AgCoY2Sb2 (R3m, #160), Pt on the Ag site, 1 in 4; DFT (PBE); calculated widest DOS gap near the Fermi level E_F: 0.544 eV; calculated energy separation between the highest filled and lowest empty states: 0.000 eV
Mg3Zn5O8 (P3m1), Ag substituting for Zn (site 5 of 5), 1 in 15; DFT (PBEsol) (remark: doubtful); total spin magnetic moment of the cell: 0.358 Bohr magnetons; max. atomic spin moment m_s: 0.104 Bohr magnetons
GaAlO3 (R3c, #161); r2SCAN meta-GGA; calculated min. direct gap: 5.067 eV [measured: GaAlO3 (alloy, R-3c): band gap 6.45 eV (film, XPS energy-loss onset)]
MgSr2B2S6 (C2/m, #12), neutral Sr vacancy defect, 33-atom cell; HSE06@PBE; calculated widest DOS gap near the Fermi level E_F: 2.921 eV; calculated energy separation between the highest filled and lowest empty states: 2.921 eV
SnSiO4 (P2, #3), N on the O site (site 5 of 6), 8.33% N; r2SCAN meta-GGA; total spin magnetic moment of the cell: 1 Bohr magnetons; max. atomic spin moment m_s: 0.578 Bohr magnetons
InCdNiLi (F-43m, #216); PW91; density of states N(E) averaged over approximately E_F ± 0.2 eV: 0.391 states/eV per atom; mean Fermi speed: 8.497 10⁵ m/s
Bi2SbAsSeTe5 (Pm); PBE+D3(BJ); unit-cell edge length a: 7.329 angstrom; b: 4.230 angstrom; c: 10.15 angstrom; mass density: 7.240 g/cm3; nearest-neighbor distance averaged over all atoms: 2.955 angstrom; β (conventional cell): 104.0 degrees
α-gallium(III) nitride, (10-10) surface plane, 5.6 Å film; HSE06@PBE; ionization energy: 6.6 eV [measured: GaN (P63mc): ionisation energy 7.5 eV (p-type; sum of electron affinity and band gap)]
perovskite rubidium manganese trifluoride (Pm-3m, #221), Fe on the Mn site, 1 in 8; DFT (PBEsol); total spin magnetic moment of the cell: 1 Bohr magnetons; max. atomic spin moment m_s: 4.376 Bohr magnetons
GeSi5N8 (I-4, #82), Ga on the Si site (site 1 of 2), 1 in 10; DFT-LDA (remark: doubtful: it includes the strain energy of another functional's geometry); substitution energy: 3.3 eV
MoNb (Pm-3m, #221), (110) surface plane, 9.1 Å film; RPBE; work function Φ: 3.9 eV
MoCrAl (I4mm), neutral C interstitial, 27-atom cell; r2SCAN meta-GGA (remark: doubtful); density of states N(E) averaged over approximately E_F ± 0.4 eV: 0.621 states/eV per atom
InScN2 (C2/m, #12), (100) surface plane, 4.8 Å film; PET-OMat-S+D3(BJ) (machine-learned potential); specific surface energy: 2.4 J/m^2
lautite (CuAsS), (100) surface plane, 5.6 Å film; r2SCAN meta-GGA; ionization energy: 4.6 eV
Ge11Si4C (Pm, #6), neutral Ge vacancy defect (site 7 of 11), 32-atom cell; GFN1-xTB (tight binding); density of states N(E) averaged over approximately E_F ± 0.4 eV: 0.234 states/eV per atom
rock-salt silver(I) chloride (Fm-3m, #225), (001) surface plane, 16.8 Å film; r2SCAN meta-GGA (remark: doubtful: it includes the strain energy of another functional's geometry); specific surface energy: 0.2 J/m^2
PdNiSi2 (P21/m), neutral Pd vacancy, 32-atom cell; r2SCAN meta-GGA; density of states N(E) averaged over approximately E_F ± 0.4 eV: 0.308 states/eV per atom
GaIn3Se4 (P3m1, #156), neutral In vacancy defect (site 1 of 3), 32-atom cell, from the pure elements; PET-MAD-S 1.6+D3(BJ) (machine-learned potential); defect formation enthalpy ΔH_f: 2.8 eV
TiSnPb2O6 (P4mm, #99), neutral Pb vacancy defect, 40-atom cell, from the pure elements; PET-OMAD-S (machine-learned potential); defect formation enthalpy ΔH_f: 3.9 eV
Ge (Ia-3), Sb substituting for Ge, 3.12% Sb; DFT (PBE) (remark: doubtful); density of states N(E) averaged over approximately E_F ± 0.4 eV: 0.260 states/eV per atom
Ta2O5 (tantalum(V) oxide) (Cmmm, #65), (110) surface plane, 11.1 Å film; DFT (PBEsol); calculated min. direct gap: 2.777 eV [measured: bulk Ta2O5 (Amm2): band gap 4.0 eV (powder, diffuse reflectance)]
Ir2CaSrO6 (Amm2, #38); SevenNet-l3i5 (machine-learned potential); atomic volume: 12 Å3/atom
Ti4HfPb5O15 (Cm, #8), neutral antisite Ti on the Pb sublattice (site 2 of 5), 25-atom cell, from the pure elements; PET-OMat-S (machine-learned potential) (remark: doubtful: it relaxed to a cell whose proportions differ from the given one's by over 8%); defect formation enthalpy ΔH_f: -1.4 eV
L10 FeNi, (110) surface plane, 7.1 Å film; DFT (PBEsol) (remark: doubtful); spin polarisation near the Fermi level: -71.27 %